AlAgP2S6 in #163 by r²SCAN+rVV10 -> volume per atom 20.3 Å^3/atom
Sr3SbO in #221 by r2SCAN meta-GGA -> volume per atom 26.5 Å^3/atom
GaTi4C3 MAX phase by r2SCAN meta-GGA -> volume per atom 11.9 Å^3/atom
MgPtMoO6 in P-421m by r2SCAN meta-GGA -> volume per atom 10.9 Å^3/atom
high-pressure vanadyl diphosphate by r²SCAN+U -> volume per atom 11.4 Å^3/atom [experiment: (VO)2P2O7 (Pca21): volume 11.83 Å³/atom (diffraction)]
iron beryllium silicide Fe10BeSi6 in #162 by r2SCAN meta-GGA -> volume per atom 11.0 Å^3/atom
Ca3La2Co6 in R-3m by DFT (PBEsol) -> volume per atom 22.4 Å^3/atom
Ti10RbO2N9 in #166 by r2SCAN meta-GGA -> volume per atom 10.1 Å^3/atom
Ca2CdO3 in Immm by r²SCAN+rVV10 -> volume per atom 13.3 Å^3/atom
thallium tantalum selenide in #217 by r2SCAN meta-GGA -> volume per atom 31.7 Å^3/atom
LaGeSe3 in #14 by r²SCAN+D4 -> volume per atom 25.2 Å^3/atom
Be2GeSi5As4 in Cm by r2SCAN meta-GGA -> volume per atom 19.6 Å^3/atom
TaPt in P4/mmm by r2SCAN meta-GGA -> volume per atom 16.1 Å^3/atom
calcium magnesium telluride CaMgTe2 in #62 by r²SCAN+rVV10 -> volume per atom 29.0 Å^3/atom
Rh-Au-Hg-Cd compound RhAu2Hg2Cd3 in #12 by DFT (PBEsol) -> volume per atom 19.9 Å^3/atom
Ti-Mn-Rh compound Ti2MnRh in #225 by r2SCAN meta-GGA -> volume per atom 13.8 Å^3/atom
rock salt barium monosulfide by r²SCAN+rVV10 -> volume per atom 32.7 Å^3/atom [experiment: volume 32.58 Å³/atom (diffraction)]
copper cadmium antimonide CuCdSb in #216 by DFT (PBEsol) -> volume per atom 20.4 Å^3/atom
Ge2P2Se6 in #14 by r²SCAN+D4 -> volume per atom 25.7 Å^3/atom
K3C6O2N8H in #15 by r2SCAN meta-GGA -> volume per atom 12.6 Å^3/atom
tantalum manganese silicide Ta4MnSi3 in #140 by r2SCAN meta-GGA -> volume per atom 15.1 Å^3/atom
zinc beryllium telluride Zn3BeTe4 in #11 by r²SCAN+rVV10 -> volume per atom 27.1 Å^3/atom
Mn12P23S in #1 by r2SCAN meta-GGA -> volume per atom 13.6 Å^3/atom
rubidium manganese arsenide RbMnAs in #129 by r²SCAN+rVV10 -> volume per atom 26.1 Å^3/atom [experiment: volume 26.02 Å³/atom (diffraction)]
Sn2SbTe in R3m by r²SCAN+rVV10 -> volume per atom 30.9 Å^3/atom
palladium zinc silicide Pd2ZnSi in #4 by r2SCAN meta-GGA -> volume per atom 14.1 Å^3/atom
Ru3Sn4Sb3 in Im-3m by r2SCAN meta-GGA -> volume per atom 20.7 Å^3/atom
TaPtSi in Pnma by r2SCAN meta-GGA -> volume per atom 15.1 Å^3/atom
barium magnesium germanide Ba2MgGe2 in #127 by r²SCANh -> volume per atom 31.2 Å^3/atom
ZrBaNaSbO6 in #131 by r2SCAN meta-GGA -> volume per atom 13.5 Å^3/atom
MoSi2P4 in #160 by r2SCAN meta-GGA -> volume per atom 19.1 Å^3/atom
Zr-Bi compound Zr5Bi3 in #193 by r²SCAN+rVV10 -> volume per atom 23.6 Å^3/atom